Compound; Symmetry; Case; Functional; Remark; Result; measured
cubic ordered Sc0.25In0.75N; Pm-3m, no. 221; ε_[111] = -2.4%, uniaxial; PBE0; -; computed energy gap 1.77 eV; -
In2TlGaTe4; I222; -1.2% biaxial strain in the (100) plane; PBEsol; -; computed energy gap 0.00 eV; -
BaPb3Al2Ta2O12; I4mm; -; PW91; doubtful: it includes the strain energy of another functional's geometry; formation energy from the elements -2.51 eV per atom; -
orthorhombic Ti3Zn; Pmm2, no. 25; biaxially strained by +0.75% in the (001) plane; PET-OMat-S (machine-learned potential); -; "energy relative to the unstrained structure 0.846 meV/atom; average in-plane stress (tensile positive) 1.091 GPa"; -
orthorhombic In3P2As; Imm2, no. 44; -; PBEsol; -; computed energy gap 0.21 eV; -
orthorhombic AuCuSn2; Pnnm, no. 58; ε_[010] = -2%, uniaxial; r²SCAN; -; density of states within about 0.2 eV of the Fermi energy 0.300 states/eV per atom; -
orthorhombic ordered Ti0.25Hf0.75O2; Cmmm, no. 65; -; PBEsol; -; computed lowest direct band-gap energy E_dir 2.555 eV; -
monoclinic TaPt3S6Se2; P2/m, no. 10; -; r²SCAN+rVV10; doubtful; density of states within about 0.4 eV of the Fermi energy 0.316 states/eV per atom; -
trigonal CdHgZnS3; P3m1, no. 156; biaxially strained by -3.6% in the (0001) plane; GW (G₀W₀@PBE); -; computed energy gap 0.93 eV; -
hexagonal CdSnSe2; P-6m2, no. 187; P = 1.5 GPa; r²SCAN+rVV10; -; "unit-cell parameter a 4.123 angstrom; c lattice constant 17.22 angstrom; ρ 5.098 g/cc; average nearest-neighbor distance 2.647 angstrom; shortest bond length from Se to its first coordination sphere 2.522 angstrom; longest Se bond length in the first coordination shell 2.812 angstrom"; -
1T-HfSe2; P-3m1; -0.5% biaxial strain in the (0001) plane; LDA (VWN)+SOC; -; computed energy gap 0.00 eV; HfSe2 (P-3m1): band gap = 1.13 eV (n-type)
ordered W0.5Mo0.5S2; -; two-dimensional (2D) nanosheet, in-plane εxx = εyy = +2%; HSE06; -; computed energy gap 1.76 eV; -
hexagonal Ti6AlSiC4; P-6m2, no. 187; biaxially strained by +3% in the (0001) plane; r²SCAN+D3(BJ)-ATM; -; V/N 12.8 Å³ per atom; -
tetragonal KBa4Bi3O; I4/mcm, no. 140; -; SevenNet-0 (machine-learned potential); -; "Voigt–Reuss–Hill shear modulus 11.92 GPa; VRH Young's modulus 30.52 GPa; second-order elastic constant C11 41.92 GPa; second-order elastic constant C12 17.44 GPa; second-order elastic constant C13 14.97 GPa; second-order elastic constant C33 31.84 GPa"; -
rhombohedral NaBiH6; R-3, no. 148; biaxially strained by -0.75% in the (0001) plane; PBE; -; computed energy gap 0.00 eV; -
LiGaHf2O6; P4/mmm; -; PBE; -; formation energy from the elements -2.25 eV per atom; -
tetragonal ordered Mg0.5Cd0.5Te; I-42d, no. 122; +3% strain along [001], no Poisson relaxation; PBE0; doubtful: it includes the strain energy of another functional's geometry; energy relative to the unstrained structure 0.602 meV/atom; -
Fe3PdB2; Fmm2; -; PBE; -; net spin moment 1.11 μ_B/atom; -
WS2 (tungsten disulfide); -; two-dimensional (2D) nanosheet, +1% uniaxial strain along the shortest lattice vector, other dimensions fixed; MACE-MPA-0 (machine-learned potential); without LO-TO splitting; top zone-centre optical mode 418 cm-1; -
tetragonal Mg3ZrHf2O9; P4/mmm, no. 123; -; r²SCAN; -; mh* (harmonic average over directions) 1.699 m_0; -
cubic YFe3Ni4O12; Im-3, no. 204; -; PBE+U; -; maximum site-projected spin moment 3.670 μB; -
cubic NdFeO3 (neodymium orthoferrite); Pm-3m, no. 221; P = 20 GPa; PET-OMat-S (machine-learned potential); not the ground state; V/N 10.4 Å³ per atom; NdFeO3 (Pnma) at ambient pressure: volume = 11.82 Å³/atom (293 K, diffraction)
triclinic KLi3GeO4; P-1, no. 2; (001) biaxial strain, ε∥ = -1.5%, ε⊥ = 0; PBEsol; -; computed energy gap 3.72 eV; -
rhombohedral CuInC2O6; R-3, no. 148; -; PBEsol; -; "Voigt–Reuss–Hill shear modulus 16.47 GPa; VRH Young's modulus 46.76 GPa; second-order elastic constant C11 175.0 GPa; second-order elastic constant C12 98.15 GPa; second-order elastic constant C13 66.94 GPa"; -
LiPt2; Fd-3m; -; PET-OMAD-S (machine-learned potential); -; V/N 16.5 Å³ per atom; volume = 18.29 Å³/atom (diffraction)
trigonal HgSiN2; P3m1, no. 156; biaxially strained by -2.4% in the (11-20) plane; PBE; -; average in-plane stress (tensile positive) -6.424 GPa; -
H12CuSiN2O6; P-1; -; PBEsol+D3; doubtful: it includes the strain energy of another functional's geometry; formation energy from the elements -1.07 eV per atom; -
orthorhombic PdPt2Ni; Pmmm, no. 47; ε_[010] = -3.6%, uniaxial; EAM (force field); -; V/N 13.8 Å³ per atom; -
tetragonal Mn2Co3Pt3; P-4m2, no. 115; -; revTPSS; -; net spin moment 1.60 μ_B/atom; -
orthorhombic ZrTiMn; Imma, no. 74; -; SevenNet-0 (machine-learned potential); doubtful: it relaxed to a cell whose proportions differ from the given one's by over 8%; "Voigt–Reuss–Hill shear modulus 23.06 GPa; VRH Young's modulus 65.81 GPa"; -
orthorhombic BaPbZr2O6; Pmm2, no. 25; (001) biaxial strain, ε∥ = +3%, ε⊥ = 0; PW91; doubtful; mh* (harmonic average over directions) 1.652 m_0; -
orthorhombic ordered In0.5Al0.5P0.75Sb0.25; Amm2, no. 38; Ima2 ordering; rev-vdW-DF2; -; "mh* (harmonic average over directions) 0.162 m_0; Voigt–Reuss–Hill shear modulus 32.58 GPa; VRH Young's modulus 83.00 GPa; maximum zone-centre phonon frequency ω_max of the modelled cell 398.3 cm-1; energy per atom referenced to the Cmm2 atomic arrangement 8.864 meV/atom; Poisson's ratio (Hill) 0.274"; -